formula & space group & case & functional & remark & average volume per atom [Å^3/atom] & observed \\
\hline
LiScFe$_{2}$O$_{4}$ & P4/mmm, No. 123 & - & SevenNet-l3i5 (machine-learned potential) & - & 11 & - \\
Ge2HfZrO6 & I4mm & at 6 GPa & PBE & - & 13 & - \\
InGa$_{3}$As$_{3}$Bi & Amm2, No. 38 & at 4 GPa & PBEsol & - & 25 & - \\
Li$_{2}$TiWO$_{6}$ & R3, No. 146 & -1.2% uniaxial strain along [0001] & MACE-MPA-0 (machine-learned potential) & - & 10 & - \\
LiBiPCl & Pmn21 & - & PET-MAD-S 1.6 (machine-learned potential) & - & 24 & - \\
ordered AlP$_{0.25}$As$_{0.75}$ & Cm, No. 8 & Cm order with 46% unlike pairs & PBE & - & 23 & - \\
TiSiC$_{2}$ & P3m1, No. 156 & +1% biaxial strain in the (0001) plane & PET-OMat-S (machine-learned potential) & - & 12 & - \\
bismuth tantalate & Cmmm, No. 65 & - & PBEsol & - & 14 & BiTaO4 (Pnna): volume 13.72 Å³/atom (diffraction) \\
ordered Hf$_{0.5}$Zr$_{0.5}$O$_{2}$ & Cmmm, No. 65 & - & r2SCAN & - & 13 & - \\
YB12 & Fm-3m & - & RPBE & - & 8 & volume 8.11 Å³/atom (diffraction) \\
Cd$_{6}$STe$_{5}$ & P$\bar{4}$m2, No. 115 & - & PBEsol & - & 33 & - \\
TaNbO$_{5}$ & P2/m, No. 10 & +0.5% biaxial strain in the (100) plane & SevenNet-0 (machine-learned potential) & - & 13 & - \\
KCoO$_{2}$ & Cmme, No. 67 & +2% biaxial strain in the (110) plane & PET-OMat-S (machine-learned potential) & - & 15 & unstrained KCoO2 (P4/nmm): volume 14.36 Å³/atom (diffraction) \\
niobium phosphide & I4$_{1}$md, No. 109 & - & PBE & - & 16 & - \\
Ce$_{2}$HfO$_{6}$ & Immm, No. 71 & +3% uniaxial strain along [100] & PBEsol & - & 12 & - \\
ordered PbS$_{0.5}$Se$_{0.5}$ & Fd$\bar{3}$m, No. 227 & - & PBEsol & - & 27 & - \\
ordered In$_{0.25}$Ga$_{0.75}$Se & P3m1, No. 156 & -1% biaxial strain in the (0001) plane & PBEsol+D3 & - & 24 & - \\
orthorhombic PtSi & Pnma & +3% uniaxial strain along [100] & PET-OMAD-S (machine-learned potential) & - & 15 & unstrained PtSi (Pnma): volume 14.79 Å³/atom (diffraction) \\
MnTe & Cmcm & +1.2% uniaxial strain along [010] & MACE-MPA-0 (machine-learned potential) & doubtful: it relaxed to a cell whose proportions differ from the given one's by over 8% & 24 & unstrained MnTe (P63/mmc): volume 25.70 Å³/atom (300 K, diffraction) \\
Ga$_{4}$B$_{2}$N$_{3}$P$_{3}$ & P3m1, No. 156 & at 1.5 GPa & rev-vdW-DF2 & - & 13 & - \\
NbCo$_{2}$Ni & P4/mmm, No. 123 & - & PBE & - & 13 & - \\
VFe$_{6}$Ge$_{6}$ & P6/mmm, No. 191 & - & PBE & - & 13 & - \\
dhcp Fe & P63/mmc & - & PW91 & doubtful & 10 & Fe (Im-3m): volume 11.64 Å³/atom (10 K, diffraction) \\
Li$_{2}$CdPb & P$\bar{6}$m2, No. 187 & - & r2SCAN & - & 22 & Li2CdPb (F-43m): volume 19.97 Å³/atom (diffraction) \\
CsCl-type ruthenium aluminide & - & at 6 GPa & PBE & - & 13 & RuAl (Pm-3m) at ambient pressure: volume 13.39 Å³/atom (diffraction) \\
strontium magnesium tungstate & Fm$\bar{3}$m, No. 225 & - & PET-MAD-S 1.6 (machine-learned potential) & - & 12 & - \\
ordered Zr$_{0.25}$Ti$_{0.75}$Si & Cmc2$_{1}$, No. 36 & -3% biaxial strain in the (100) plane & PBE & - & 15 & - \\
Fe7Co & Im-3m & +2.4% biaxial strain in the (001) plane & PET-OMat-S (machine-learned potential) & - & 12 & - \\
ordered Zn$_{0.5}$Cd$_{0.5}$S$_{0.5}$Se$_{0.5}$ & Pm, No. 6 & - & PET-OMAD-S+D3(BJ) (machine-learned potential) & - & 23 & - \\
monoclinic potassium hexabromostannate & - & - & PBEsol & - & 33 & - \\
ordered Ba$_{0.5}$Sr$_{0.5}$O & P4/mmm, No. 123 & - & PBE & - & 20 & - \\
titanium dioxide & P3$_{2}$21, No. 154 & +0.75% biaxial strain in the (0001) plane & LDA & - & 15 & unstrained TiO2 (P42/mnm): volume 10.38 Å³/atom (diffraction) \\